{"formula": "InAl2P3", "sg": "P3m1", "case": "in the unit cell of InAl2As3", "xc": "HSE", "calculated band gap [eV]": 2.08}
{"formula": "BiAsSe2", "sg": "P3m1", "xc": "HSE", "calculated band gap [eV]": 0.00}
{"formula": "NbWMoS6", "sg": "Cm", "case": "under biaxial strain of -1% in the (100) plane", "xc": "optB88-vdW", "calculated band gap [eV]": 0.00}
{"formula": "orthorhombic zinc silicon nitride", "case": "-3% strain along [001], no Poisson relaxation", "xc": "GGA-PBEsol", "calculated band gap [eV]": 3.53}
{"formula": "HfZr3Se8", "sg": "P-43m", "case": "at 1 GPa", "xc": "GFN1-xTB (tight binding)", "calculated band gap [eV]": 0.43}
{"formula": "silver antimony selenide", "sg": "P4/mmm", "case": "uniaxial strain ∥ [110]: +0.75%", "observed": "unstrained AgSbSe2 (Fm-3m): band gap = 0.58 eV (298 K)", "xc": "GGA-PBE", "calculated band gap [eV]": 0.00}
{"formula": "GeC7", "sg": "P-43m", "case": "ε_biax = +1% in the (001) plane, all other strains zero", "xc": "r²SCAN", "calculated band gap [eV]": 2.44}
{"formula": "Sc2InAlO6", "sg": "P-6m2", "xc": "r²SCAN", "calculated band gap [eV]": 3.04}
{"formula": "zinc-blende ZnTe", "observed": "band gap = 2.2 eV (sphalerite)", "xc": "B3LYP", "calculated band gap [eV]": 2.19}
{"formula": "Ga2SeS", "sg": "P-6m2", "case": "under biaxial strain of -3.6% in the (0001) plane", "xc": "GW (G0W0@PBE)", "calculated band gap [eV]": 2.50}
{"formula": "ScGe2SbSe5", "case": "sheet, biaxial in-plane strain ε = +3%", "xc": "GGA-PBE", "calculated band gap [eV]": 0.66}
{"formula": "cotunnite-type CaH2", "sg": "Pnma", "xc": "GGA-PBEsol", "calculated band gap [eV]": 2.80}
{"formula": "YGa2AlAs4", "sg": "Pm", "xc": "r²SCAN", "calculated band gap [eV]": 0.60}
{"formula": "Ba2BiTaO6", "sg": "R-3", "observed": "Ba2BiTaO6 (R-3): band gap = 3.2 eV (film, 40 nm, optical absorption)", "xc": "GGA-PBE", "calculated band gap [eV]": 2.51}
{"formula": "Pb2HfZrO6", "sg": "P4/mmm", "xc": "HSE", "calculated band gap [eV]": 3.49}
{"formula": "chromium oxybromide", "case": "sheet, biaxial in-plane strain ε = -1.5%", "xc": "r²SCAN", "calculated band gap [eV]": 1.15}
{"formula": "KNaFeF4", "sg": "I4mm", "case": "at 6 GPa", "xc": "PBE0", "calculated band gap [eV]": 4.22}
{"formula": "La3Pb", "sg": "Pm-3m", "xc": "r²SCAN+SOC", "calculated band gap [eV]": 0.00}
{"formula": "Li2AgCl3", "sg": "Immm", "case": "under biaxial strain of +2.4% in the (100) plane", "xc": "GW (G0W0@PBE)", "calculated band gap [eV]": 4.50}
{"formula": "PtPdSe4", "sg": "P2_1/c", "xc": "PBE0@PBE", "calculated band gap [eV]": 1.38}
{"formula": "GeSi3O8", "sg": "R3m", "xc": "GGA-PBEsol", "calculated band gap [eV]": 4.91}
{"formula": "wurtzite magnesium oxide", "sg": "P6_3mc", "case": "at 3 GPa", "observed": "MgO (Fm-3m) at ambient pressure: band gap = 7.6 eV", "xc": "SCAN", "calculated band gap [eV]": 4.19}
{"formula": "W3MoSe6Te2", "sg": "Pm", "case": "ε_biax = -2.4% in the (001) plane, all other strains zero", "xc": "PBE+D3(BJ)", "calculated band gap [eV]": 0.76}
{"formula": "HfSnS2Se2", "sg": "P2/m", "case": "+3% biaxial strain in the (100) plane, other dimensions held", "xc": "HSE", "calculated band gap [eV]": 0.00}
{"formula": "Na2Li2Se3S", "sg": "P3m1", "xc": "GW (G0W0@PBE)", "calculated band gap [eV]": 1.49}
{"formula": "zirconium trichloride", "sg": "P6_3/mcm", "xc": "PBE+D3(BJ)", "calculated band gap [eV]": 0.00}
{"formula": "Sc2Ge2Se5", "sg": "P-3m1", "xc": "HSE", "calculated band gap [eV]": 1.20}
{"formula": "HfMoO5", "sg": "C2/m", "case": "uniaxial strain ∥ [100]: -2.4%", "xc": "GGA-PBEsol", "calculated band gap [eV]": 2.02}
{"formula": "Zr3Nb3C4", "sg": "P3m1", "case": "at 5 GPa", "xc": "r²SCAN", "calculated band gap [eV]": 0.00}
{"formula": "Ba2HfZrO6", "sg": "P4/mmm", "xc": "HSE03", "calculated band gap [eV]": 4.57}
{"formula": "wurtzite aluminum phosphide", "sg": "P6_3mc", "case": "at 3 GPa", "observed": "AlP (phase not stated) at ambient pressure: band gap = 2.45 eV (approximate)", "xc": "GW (G0W0@PBE)", "calculated band gap [eV]": 2.76}
{"formula": "Mo2Se3Te", "sg": "P3m1", "case": "under biaxial strain of -1.2% in the (0001) plane", "observed": "Mo2Se3Te (alloy, P63/mmc): optical gap = 1.42 eV (1 layer, photoluminescence peak)", "xc": "GW (G0W0@LDA)", "calculated band gap [eV]": 0.94}